DFT results

Calculations on NaGeO6I in P312 with MS0 (remark: doubtful) yield a hole effective mass (harmonic mean over directions) of 5.162 m_0.
With AM05, we obtain for Ir2Si in Fm-3m a frequency of the lowest Γ-point optical mode (negative values denote imaginary frequencies) of 162.2 1/cm.
Calculations on GaScO3 in No. 161 with r²SCAN+D3(BJ) yield an atomic volume of 10.5 A^3/atom.
With HISS, we obtain for BaMgC2O6 in No. 148 an atomic volume of 12.2 A^3/atom. In experiments on BaMgC2O6 (R32), the volume is 12.21 Å³/atom (diffraction).
Calculations on Mg2Al2Se3Te2 in P-3m1 with B1WC yield a calculated electronic band gap of 2.61 eV.
With r2SCAN meta-GGA, we obtain for Sr3Sc2Ag2O5Se2 in I4/mmm a CBM effective mass of 0.40 m_0.
With r2SCAN meta-GGA, we obtain for MoRu7 in No. 187 a phonon resistivity ρph perpendicular to c at room temperature of 11.50 uOhm cm, a c-axis electron-phonon resistivity at room temperature of 15.21 uOhm cm, an electron-phonon mass enhancement parameter λ of 0.645 and an electronic MFP λe (T = 300 K) of 5.714 nm.
Calculations on Sc2CrN3 in I4/mmm with DFT (PBEsol) (remark: not the ground state) yield an elastic stiffness constant C13 of 89.16 GPa, an elastic stiffness constant C33 of 464.6 GPa, an elastic stiffness constant C44 of 155.7 GPa, a maximum site-projected spin moment of 2.275 Bohr magnetons, a Poisson's ratio (Voigt–Reuss–Hill average) of 0.195 and a longitudinal acoustic velocity (polycrystalline average) of 9.418 km/s.
With vdW-DF-cx, we obtain for SrZn3 in No. 166 a formation energy of -0.20 eV per atom.
Calculations on Si2GeSn in Fmm2 (+0.5% uniaxial strain along [001]) with r2SCAN meta-GGA yield a strain energy of 0.170 meV per atom and a uniaxial stress σ (positive in tension) of 0.463 GPa.
Calculations on HfZr2Ti3Al6 in No. 12 with HSE06 hybrid DFT yield a calculated electronic band gap of 0.00 eV.
Calculations on SrRuNi in Imma with r2SCAN meta-GGA yield a frequency of the lowest Γ-point optical mode (negative values denote imaginary frequencies) of 43.03 1/cm.